Computed values

| formula | space group | system | theory | remark | result | measured |
|---|---|---|---|---|---|---|
| aqueous [Ni(C3H4N2)2(H2O)4]²⁺ | - | octahedral, triplet, ligand bound by 2 ring N, protonated at ring N ×2; ligand, in any protonation state: imidazole | B3LYP-D4/C-PCM with no outer waters | - | bond distance d(O–H) for the H with the most positive atomic charge 0.971 Å; zero-point energy 644.7 kJ mol⁻¹; number of atoms directly bonded to the nickel atom 6 | - |
| wurtzite AlN | P63mc | Ga on Al's site next to a vacancy of N, in its lowest form at each charge | DD-r2SCAN | not checked against measurements | charge-state -1 relaxation volume, Fermi level pinned to the valence band edge 2.3 Å³; relaxation volume for q = -1, EF at the CBM -4.8 Å³; strain derivative of the defect formation energy, dE_f/dε, for biaxial tension in the (001) plane, q = -1, EF at the VBM -35 meV/%; lowest slope of formation energy vs. tensile strain among defect orientations, uniaxial stress along [100], charge -1, Fermi level at the valence band maximum -29 meV/%; strain coefficient of the formation energy (tension positive) for uniaxial loading along [100] with free lateral relaxation, most positive over orientations, charge -1, Fermi level at EV 20 meV/% | - |
| Rh(111) | Fm-3m, No. 225 | unreconstructed | RPBE on rescaled PBEsol geometries | not checked against measurements | work function Φ 5.0 eV | work function = 5.46 eV (single crystal, (111) face, recommended value from a review of measurements) |
| gaseous SiHCl | - | name: chlorosilylene | PBE0-D3(BJ)//ωB97X-D3(BJ) | - | vertical IE 9.33 eV; IP_ad 9.00 eV | - |
| TaOsTe4 | Pmn2_1, No. 31 | r2SCAN structure, axes a < b < c | LAK + Boltzmann transport with a constant mean free path | the same calculation in r2SCAN missed its lab check; without dispersion, so weakly bound layers or chains may lie too far apart; so anisotropic that a polycrystal's value can lie far from the mean | weak-field ordinary Hall coefficient at 295 K with the magnetic field along the a axis 57.1 ×10⁻¹⁰ m³/C; 295 K ordinary Hall coeff. (low field, B along b, − for electrons, + for holes) 17.8 ×10⁻¹⁰ m³/C; ordinary Hall resistivity per unit field ρH/B at 295 K for weak B along c (negative for electron-like conduction) 10.1 ×10⁻¹⁰ m³/C; orientation-averaged normal Hall coefficient at 295 K (low field, negative for n-type conduction) 28.3 ×10⁻¹⁰ m³/C | - |
| La-doped rutile TiO2 with 2 La replacing Ti and 1 O vacancy per 8 formula units | - | lowest arrangement found, (110) film at -2% biaxial strain, space group P1, the ideal rutile cell's axes a ≤ b | DFT-LDA | not checked against measurements; the rutile cell is probably only metastable; the rutile cell is partly reconstructed; for one orientation of the dopants; undoped rutile TiO2 comes out much too soft; includes local shifts around the defects | avg. Ti polar shift ∥ a 0.044 Å; average polar displacement of Ti along b 0.026 Å; mean Ti polar displacement ⟨uc⟩ 0.014 Å; ionic polarization calculated from formal charges 6.2 μC cm⁻² | - |
| Σ57 (558)[1-10] symmetric tilt grain boundary in bcc W | - | - | r2SCAN meta-GGA | - | minimum W-W distance 2.47 Å | - |
| the reaction MoOI3* → MoI3* + O* on Si-terminated Mo3Si(110) | - | - | optB88-vdW//rev-vdW-DF2 | the same calculation in rev-vdW-DF2 missed its lab check | Ea from the adsorbed reactant 0.72 eV | - |